Zn2InAs2 (I4/mmm, tetragonal) by DFT-LDA → volume per atom 19.9 Å^3/atom
TiVF6 (I4/mmm, tetragonal) by rSCAN (remark: doubtful: it includes the strain energy of another functional's geometry) → enthalpy of formation -3.53 eV atom⁻¹
Pd2PtCu5 (Cmmm, orthorhombic) by PET-OMat-S (machine-learned potential) → minimum optical phonon frequency ω_min at the Γ point (imaginary modes negative) 69.89 cm^-1
TaMo8 (I4/mmm), +0.5% biaxial strain in the (100) plane by DFT (PBEsol) → volume per atom 15.6 Å^3/atom
C11H20N2O3 (P1, triclinic), at 2 GPa by rVV10 (remark: doubtful: the cell isn't fully relaxed) → volume per atom 7.4 Å^3/atom; vs measured: C11H20N2O3 (P1) at ambient pressure: volume 8.64 Å³/atom (298 K, diffraction)
ordered Hg0.5Zn0.5O (R-3m, rhombohedral) by HSE06 hybrid DFT → volume per atom 13.7 Å^3/atom
ScAuGa (P-62m) by SevenNet-0 (machine-learned potential) (remark: without LO-TO splitting) → highest optical phonon frequency at Γ 188 cm^-1
silica (P6322, hexagonal) by r²SCAN+rVV10 → volume per atom 15.4 Å^3/atom; vs measured: SiO2 (P3221): volume 12.54 Å³/atom (diffraction)
YFeCd5 (P4/mmm, tetragonal), +1.6% biaxial strain in the (110) plane, other dimensions held by DFT (PBEsol) (remark: not the ground state) → magnetization M 0.00 μ_B/atom
Ba3MgTa2O9 (P-3m1), at 9 GPa by HSE06 hybrid DFT → volume per atom 12.9 Å^3/atom; vs measured: Ba3MgTa2O9 (P-3m1) at ambient pressure: volume 13.65 Å³/atom (diffraction)
Zr2V2C3N (R-3m, rhombohedral) by HSE06 hybrid DFT → enthalpy of formation -0.93 eV atom⁻¹
ZnGaAlS4 (I-4, tetragonal), at 1 GPa by DFT (PBEsol) → volume per atom 20.0 Å^3/atom